Computed values

MgZn$_{3}$Se$_{3}$Te in No. 160 by PET-MAD-S 1.6 (machine-learned potential) → lowest optical phonon at the zone centre (negative if imaginary) 36.86 cm⁻¹
Ta2Ti2CN in P3m1 by WC → volume 13 Å³ per atom
K2PbSnBi2 in P3m1 by HISS → volume 39 Å³ per atom
CuPbBi in No. 216 by GGA-PBEsol → density 10.62 g/cm³, mean distance to the nearest neighbour 2.899 Å, lattice constant a 6.694 Å, mean distance from the Pb site to its 4 nearest neighbours 2.899 Å
GaSF in No. 160, at 2 GPa by DD-RSH-CAM → calculated band gap 5.8 eV
Pb$_{2}$CdI$_{6}$ in No. 162 by rev-vdW-DF2 (remark: doubtful) → electron effective mass 0.62 electron masses
VMoPd in P4/nmm by PET-OMAD-S (machine-learned potential) → bulk modulus 217 GPa
MoCo2 in Fd-3m by HSE06 → volume 13 Å³ per atom
1T-SnSe$_{2}$ in No. 164, +0.75% uniaxial strain along [1-100] by r²SCAN+D3(BJ) (remark: doubtful) → lattice thermal conductivity along the c axis at 300 K 1.691 W/(m K); vs lab value: unstrained SnSe2 (P-3m1): thermal conductivity 0.9 W/(m K) (single crystal, along c, 300 K, laser flash)
Zn2GeSeS3 in Cm by GGA-PBEsol (remark: without LO-TO splitting) → highest zone-center phonon 375 cm⁻¹
CoRu2Cu in P4/mmm by r²SCAN+rVV10 → calculated band gap 0.0 eV
LaPt5P in P4/mmm by PET-OMat-S (machine-learned potential) → bulk modulus 162 GPa